Simulation summary

As measured, LuTaO4 (P2/c) has a volume of 11.92 Å³/atom (diffraction). With RPBE, we obtain for M-type LuTaO4 (C2/c) a volume of 12.6 Å³ per atom.